DFT results

Task: estimate the GW (G0W0 from r²SCAN) result for rhombohedral Sr6HoSc(BO3)6 (R-3) (remark: 4f levels left out).
Answer: calculated energy gap 8.06 eV

Q: What does r2SCAN give for orthorhombic Sr2Ga2O5 (Ima2)?
A: The calculated energy gap is 2.38 eV.

Task: estimate the r2SCAN result for tetragonal Lu2Mg2BeHfTi2O12 (I4_1/acd).
Answer: calculated energy gap 3.10 eV

Q: What does r2SCAN give for trigonal Ir2Sn3 (P-3m1)?
A: The calculated energy gap is 0.00 eV.

Task: estimate the HSE06 result for orthorhombic NaAgAs2 (Pna2_1).
Answer: calculated energy gap 0.91 eV

Task: estimate the HSE06 result for orthorhombic BaC2O5 (Pna2_1).
Answer: calculated energy gap 7.04 eV

Task: estimate the HSE06 result for orthorhombic Ru4Ga2Al2Si3 (Pcca).
Answer: calculated energy gap 0.79 eV

Task: estimate the GW (G0W0 from r²SCAN) result for monoclinic Rb4SnO4 (P2_1/c) (start: r²SCAN).
Answer: calculated energy gap 4.77 eV

Q: What does r²SCANh give for cubic GeSi4As4 (Pa-3)?
A: The calculated energy gap is 1.09 eV.

Task: estimate the HSE06 result for monoclinic Y2IrO6 (P2_1/c).
Answer: calculated energy gap 1.84 eV

Q: What does HSE06 give for orthorhombic CsBaSb (Pnma)?
A: The calculated energy gap is 1.80 eV.

Q: What does HSE06 give for orthorhombic AcVO4 (Pnma)?
A: The calculated energy gap is 5.40 eV.

Q: What does DD-r²SCANH with spin-orbit coupling give for hexagonal GaSe (P-6m2)?
A: The calculated energy gap is 1.89 eV.
Measurements on it find a band gap of 1.98 eV (modulated reflectance at room temperature).

Task: estimate the r²SCAN+D4 result for hexagonal ZnSi2 (P6_3/mmc).
Answer: calculated energy gap 0.00 eV

Task: estimate the HSE06 result for orthorhombic HgCd2ZnSb4 (I2_12_12_1).
Answer: calculated energy gap 1.27 eV

Task: estimate the HSE06 result for RbCuTe2Se2 (P212121).
Answer: calculated energy gap 1.45 eV